DFT (PBE) gives wurtzite MgTe (space group P63mc) (-1.5% biaxial strain in the (10-10) plane) a lowest optical phonon at the zone centre (negative if imaginary) of 37.62 cm⁻¹, a mean electronic relative permittivity of 5.493 and a long-wavelength refractive index (mean over directions) of 2.344.
DFT (PBE) gives ordered Si0.5Sn0.5 (space group Fm-3m) (remark: doubtful: it includes the strain energy of another functional's geometry) an energy relative to the P-3m1 structure of 99.89 meV/atom.
DFT (PBE) gives TaC (space group P63/mmc) a formation energy of -0.47 eV/atom. In experiments on TaC (Fm-3m), the formation enthalpy is -144.1 kJ/mol (compiled thermochemical value).
optB86b-vdW gives Ca1 O6 Pb1 Zr2 (space group P4/mmm) a theoretical band gap of 3.22 eV.